Calculated properties

MnPtNi2N (space group #123), Cr dopant on a Mn site (Cr_Mn), 1 of 8 replaced
functional: DFT-r2SCAN
substitutional energy: 0.49 eV

HfNb2VC4 (space group I4/mmm)
functional: DFT-r2SCAN
ΔH_f: -0.71 eV atom⁻¹

Ba3Sc4O9 (space group #166), Rb dopant on a Ba site (Rb_Ba) (9-fold site), 8.33% Rb doping
functional: DFT-HSE06
remark: doubtful: the moment doesn't fit the electron count, so bands are partly filled on this k-mesh
calculated maximum bandgap in the neighbourhood of the Fermi energy: 4.936 eV
calculated HOMO-LUMO gap: 0.000 eV
total spin magnetic moment of the cell: 0.750 Bohr magnetons
maximum site-projected spin moment: 0.073 Bohr magnetons

Hf6CN5 (space group #12), (100) slab, d_slab = 20.3 Å
functional: DFT-PBEsol
mean nearest-neighbour distance: 2.216 Å
film thickness measured between the outermost atomic centers: 18.19 Å
minimum distance between any two atoms: 2.097 Å

Pd3Ni3Ge2Si (space group #189), (10-10) slab, d_slab = 21.5 Å
functional: N12
work function: 4.29 eV

Mn3Sn2 (space group R-3m), (10-11) surface, 8.9 Å film
functional: MACE-MPA-0 (machine-learned potential)
remark: not the ground state
surface energy γ: 0.97 J/m2

Sc6SiGe2Br6 (space group #12)
functional: vdW-DF-C09
calculated electronic band gap: 0.00 eV

BaCaO2 (space group #62), (010) slab, d_slab = 5.5 Å
functional: r2SCAN+rVV10
ionisation energy: 2.64 eV

Sc3MnNi2 (space group P4/mmm)
functional: DFT-PBEsol
calculated electronic band gap: 0.00 eV

Ca5ZnIn4, (110) film, about 8 Å thick, with Cd for the outermost In
functional: DFT-PBEsol
mean nearest-neighbour distance: 3.182 Å
thickness t measured between outermost atomic centres: 5.480 Å
shortest interatomic distance between a substituted site and the remainder of the film: 3.181 Å

InTe (space group I4/mcm), (101) surface, 5.4 Å film
functional: DFT-HSE06
electron affinity: 3.89 eV

V2SnO6 (space group #8)
functional: DFT-PBEsol
atomic volume: 11.1 A^3/atom

Mg2PN3 (space group Cmc21), Ni substituting for P, 1 in 6
functional: DFT-HSE06
calculated maximum bandgap in the neighbourhood of the Fermi energy: 2.707 eV
calculated HOMO-LUMO gap: 1.281 eV
total spin magnetic moment of the cell: 1 Bohr magnetons
maximum site-projected spin moment: 0.710 Bohr magnetons
measured: undoped Mg2PN3 (Cmc21): band gap 5.0 eV (powder, diffuse reflectance)

Cd3Zn2Se3Te2 (space group #8)
functional: DFT-r2SCAN
ΔH_f: -0.68 eV atom⁻¹

TlI3 (space group #62), (010) slab, d_slab = 12.4 Å
functional: HSE12s
calculated direct gap E_g,dir: 2.573 eV

Cu3Nb2O8 (space group P-1)
functional: DFT-HSE06
remark: not the ground state
atomic volume: 11.6 A^3/atom

La5Ru3Al2 (space group I213)
functional: TM
calculated HOMO-LUMO gap: 0.000 eV

Cd2SnSe4 (space group I-42m), Al substituting for Cd, 1 in 10
functional: DFT (LDA)
calculated maximum bandgap in the neighbourhood of the Fermi energy: 0.790 eV
calculated HOMO-LUMO gap: 0.000 eV

ilmenite-type ZnGeO3 (space group R-3), Cr substituting for Zn, 1 in 8
functional: WC
maximum site-projected spin moment: 3.471 Bohr magnetons

MgCoO3 (space group #148), (0001) slab, d_slab = 13.5 Å
functional: DFT-r2SCAN
work function: 7.15 eV

InAsS3, Ti substituting for As in a sheet, 1 in 4
functional: DFT-r2SCAN
total spin magnetic moment of the cell: 1 Bohr magnetons
maximum site-projected spin moment: 0.766 Bohr magnetons

Pb3Zn2S2Te3 (space group #8), (010) slab, d_slab = 8.2 Å
functional: DFT-HSE06
calculated electronic band gap: 1.61 eV

Hf3Co4Ge2Si2 (space group #12), Y dopant on a Hf site (Y_Hf) (6-fold site), 1 of 9 replaced
functional: r2SCAN+SOC
remark: doubtful: it includes the strain energy of another functional's geometry
substitutional energy: -0.14 eV

Rb3NiO2, (100)-oriented film, about 9 Å thick, with potassium in place of the outermost rubidium
functional: HISS
electron affinity: 1.23 eV

SrPtIn, (001)-oriented film, ~14 Å thick, indexed on the ordered crystal's axes, outermost Pt replaced by Ni
functional: DFT-HSE06
DOS within ~0.2 eV of E_F: 0.425 states/eV per atom

Ca2Y2Au3 (space group R-3m)
functional: PET-MAD-S 1.6 (machine-learned potential)
ΔH_f: -0.73 eV atom⁻¹

Sc6IrAg5 (space group #65), (010) slab, d_slab = 21.4 Å
functional: DFT-r2SCAN
DOS within ~0.2 eV of E_F: 0.740 states/eV per atom

Mg2RhAu (space group #123), Cu dopant on an Au site (Cu_Au), 1 of 8 replaced
functional: vdW-DF2
DOS within ~0.4 eV of E_F: 0.308 states/eV per atom

In4GaAl3P8 (space group Pm), neutral In vacancy (site 4 of 4), 32-atom cell, from the pure elements
functional: r2SCAN+rVV10
remark: doubtful
E_f: 4.35 eV

InSiO3 (space group P-31m), (11-20) surface, 9.5 Å film
functional: DFT (LDA)
remark: doubtful: it includes the strain energy of another functional's geometry
surface energy γ: 1.26 J/m2

SrTeF6 (space group C2/m)
functional: HISS+SOC
calculated direct gap E_g,dir: 5.890 eV

SiO2 (space group #155)
functional: DFT (LDA)
atomic volume: 15.9 A^3/atom
measured: SiO2 (P3121): volume 12.62 Å³/atom (diffraction)